At the r2SCAN+rVV10 level, CsCuH$_2$S$_2$ [P2$_1$/c, no. 14] shows a V/N of 23.6 Å³/atom.

According to r²SCAN, Hf$_4$CP [R3m, no. 160] has a magnetic moment per atom of 0.00 Bohr magnetons per atom.

According to r²SCAN, monoclinic GaAlO$_3$ has a bulk modulus K of 193 GPa.

At the r2SCAN+rVV10 level, tungsten aluminum boride MAB phase shows a ρ$_{calc}$ of 10.69 g/cc, an E$_{compound}$ − E$_{competing}$ phases of -32 meV atom⁻¹, a cohesion energy of 6.47 eV atom⁻¹ and a N(E$_F$) of 0.19 per eV per atom.

According to HSE, barium tellurite [P2$_1$/m, no. 11] has a calculated min. direct gap of 3.88 eV. Experiment gives it a smallest direct gap of 3.8 eV (powder, diffuse reflectance).

At the r²SCAN level, calcium nitride [P$\bar{3}$m1, no. 164] shows a magnetic moment per atom of 0.00 Bohr magnetons per atom.

According to r²SCAN, Cu$_6$Hg$_2$Zn$_3$S$_9$ [I$\bar{4}$m2, no. 119] has a ΔH$_f$ of -0.44 eV atom⁻¹.

At the r2SCAN+rVV10 level, ZnBeO$_2$ [Pna2$_1$, no. 33] shows a calculated energy gap of 3.52 eV.

According to r²SCAN, NaTa$_2$N$_3$ [P$\bar{3}$m1, no. 164] has a magnetic moment per atom of 0.00 Bohr magnetons per atom.

According to r²SCAN, CaVO$_3$(OH) [P1, no. 1] has a ΔH$_f$ of -2.58 eV atom⁻¹.

According to GGA-PBEsol, double perovskite calcium orthotellurate has a magnetic moment per atom of 0.00 Bohr magnetons per atom.

According to r2SCAN+rVV10, magnesium scandium sulfide thiospinel has a ΔH$_f$ of -2.07 eV atom⁻¹.